Calculated properties

formula	symmetry	functional	result	lab value
LiN3Si2	Cmc21	hybrid DFT (HSE06)	calculated least direct gap 6.99 eV; density 3.02 g/cm³; energy above competing phases -106 meV/atom	-
RbCdSb	P63/mmc	hybrid DFT (HSE06)	calculated least direct gap 0.75 eV	-
CdSO4	P6222	hybrid DFT (HSE06)	calculated least direct gap 5.43 eV	-
HfNO2Y	Pna21	DFT (r2SCAN)	calculated least direct gap 3.81 eV	-
zeta-vanadium pentoxide	-	r2SCAN+U	calculated least direct gap 2.20 eV	V2O5 (Pmmn): smallest direct gap 2.3 eV (powder, diffuse reflectance)
Ba3SnO5	I4/mcm	HSEsol	calculated least direct gap 2.94 eV; calculated band gap with spin-orbit coupling 2.92 eV; density 6.35 g/cm³; energy above competing phases 123 meV/atom	-
Ag2BiF7	C2/c	r2SCAN+rVV10	calculated least direct gap 0.81 eV	-
AlAsTe3	P21/m	hybrid DFT (HSE06)	calculated least direct gap 1.32 eV	-